First-principles data

NbBa₂O₄ (space group I4/mmm) by r2SCAN+rVV10 => calculated band gap 0.00 eV
RuSr₂H₆ (space group Fm-3m) by hybrid DFT (HSE06) => calculated band gap 3.64 eV
Mg₂CaS₃ (space group P-3m1) by hybrid DFT (HSE06) => calculated band gap 3.85 eV
LaBS3 (space group Pna21) by an optimally tuned hybrid with spin-orbit coupling => calculated band gap 3.97 eV; vs lab value: band gap 2.9 eV (powder, diffuse reflectance)
ScCdCsTe₃ (space group Cmcm) by hybrid DFT (HSE06) => calculated band gap 1.79 eV
α-GeSe by rev-vdW-DF2 => calculated band gap 0.37 eV; vs lab value: band gap 1.0 eV (single crystal, optical absorption)
KSrPSe4 (space group P21/m) by hybrid DFT (HSE06) => calculated band gap 2.50 eV
Y3CNF2 (space group R3m) by hybrid DFT (HSE06) => calculated band gap 1.33 eV
HgF₂ (space group P-3m1) by hybrid DFT (HSE06) => calculated band gap 2.64 eV
SnIrHf (space group P-62m) by DFT (r2SCAN) => calculated band gap 0.00 eV
Sc₂CuTlSe₄ (space group R3m) by hybrid DFT (HSE06) => calculated band gap 1.29 eV
AlGaS₃ (space group Pnma) by r2SCAN+D4 => calculated band gap 2.77 eV
LaOBr (space group P4/nmm) by hybrid DFT (HSE06) => calculated band gap 5.23 eV; vs lab value: band gap 5.35 eV (powder, diffuse reflectance)
Mg4Rh3PtGa (space group I4mm) by DFT (r2SCAN) => calculated band gap 0.00 eV
PdCs₂H₄ (space group P4₂/mnm) by r2SCAN+rVV10 => calculated band gap 3.13 eV
AlCdBSe₄ (space group I-4) by GW (G₀W₀@r2SCAN) => calculated band gap 3.58 eV
Au₂PtBa₂Cs (space group Cmcm) by DFT (PBE) => calculated band gap 0.00 eV
Zn₂TlLiS₄ (space group I-4) by hybrid DFT (HSE06) => calculated band gap 2.19 eV
AgSr₂O₂At (space group R-3m) by DD-r2SCANH with spin-orbit coupling => calculated band gap 2.58 eV
Cs₃I₂Cl (space group P-3m1) by hybrid DFT (HSE06) => calculated band gap 5.37 eV
ZnTl₂SiO₄ (space group R3) by hybrid DFT (HSE06) => calculated band gap 3.36 eV
Th₂CoN₃ (space group Immm) by hybrid DFT (HSE06) => calculated band gap 0.00 eV
RuNiBaAs₂ (space group P4/nmm) by r2SCAN+rVV10 => calculated band gap 0.00 eV
BN (space group P63/mmc) by DD-r2SCANH => calculated band gap 6.05 eV; vs lab value: band gap 5.8 eV (hexagonal, direct)
RuLaGe (space group P4/nmm) by r2SCAN+rVV10 => calculated band gap 0.00 eV
Hf₂TlTe₄ (space group P-3m1) by r2SCAN+rVV10 => calculated band gap 0.00 eV
AgYSe₂ (space group P2₁2₁2₁) by r2SCAN+rVV10 => calculated band gap 1.50 eV
Rh2Cu (space group P-3m1) by DFT (PBEsol) => calculated band gap 0.00 eV
alpha-MgCl₂ by DD-RSH-CAM => calculated band gap 9.05 eV; vs lab value: band gap 9.2 eV
Ru₂CsAs₂ (space group I4/mmm) by DFT (PBE) => calculated band gap 0.00 eV
Sn₃SrS₄ (space group Cm) by hybrid DFT (HSE06) => calculated band gap 1.60 eV
BaP₃ (space group C2/m) by hybrid DFT (HSE06) => calculated band gap 0.43 eV